At the r2SCAN level, Ge1 Pb1 Sn2 in I-42d shows a volume per atom of 33 Å³/atom.
At the GFN1-xTB (tight binding) level, ordered MoS0.5Se1.5 in P3m1 (+1.5% equibiaxial strain in (0001)) (remark: doubtful: it relaxed to a cell whose proportions differ from the given one's by over 8%) shows a lowest ω_opt(Γ) (< 0 if imaginary) of 14.92 cm^-1.
At the vdW-DF-cx level, C4 Mo1 Nb3 in R-3m (remark: doubtful: it includes the strain energy of another functional's geometry) shows a formation energy from the elements of -0.5 eV/atom.
According to r2SCAN, Ruddlesden-Popper Ba2ZrO4 (uniaxial strain ε = +1% along [001]) has a volume per atom of 17 Å³/atom. In the lab, unstrained Ba2ZrO4 (I4/mmm) shows a volume of 17.16 Å³/atom (diffraction).
At the PBEsol level, As1 In3 P2 in I-4m2 shows a lowest ω_opt(Γ) (< 0 if imaginary) of 52.98 cm^-1.
According to DD-r2SCANH, spinel Ni2GeO4 (at 7.5 GPa) has a maximum spin magnetic moment on a single atom of 1.710 μB and a median optical transition energy of 10.62 eV. Experiment gives Ni2GeO4 (cubic, Fd-3m) at ambient pressure an ordered moment of 2.2 μB (for Ni, 4.2 K).
According to PBEsol, Cs2 F6 Ni1 in Fm-3m has a low-frequency dielectric constant of 5.
At the r2SCAN+D3(BJ) level, C18H10Cl2N2O4 in P21/c (at 4 GPa) (remark: doubtful: a label or description may not fit the structure that was computed) shows a d_min(H–first shell) of 1.075 Å and a distance from H to its farthest first-shell neighbor of 1.095 Å.
At the GW (G0W0 from PBEsol) level, MgZn2O3 in I-4m2 (+2% biaxial strain in the (110) plane, other dimensions held) shows a computed direct gap E_g,dir of 2.789 eV. Experiment gives MgZn2O3 (alloy, P63mc) a band gap of 3.99 eV (film, optical transmission).
At the optB88-vdW level, Cd5 Sc4 Ti1 in P4/mmm shows a magnetic moment per atom of 0.1 μB/atom.
At the r2SCAN level, C4 Nb1 Si1 Zr2 in P3m1 shows an average DOS within approximately ±0.2 eV of the Fermi level of 0.376 states/eV per atom.
At the PBEsol+DMFT level, Al4 Co5 Fe1 in P4/mmm (at 5 GPa) shows a largest paramagnetic-state d-shell local moment at long times of 2.476 μB and a maximum equal-time d-shell moment of 2.712 μB.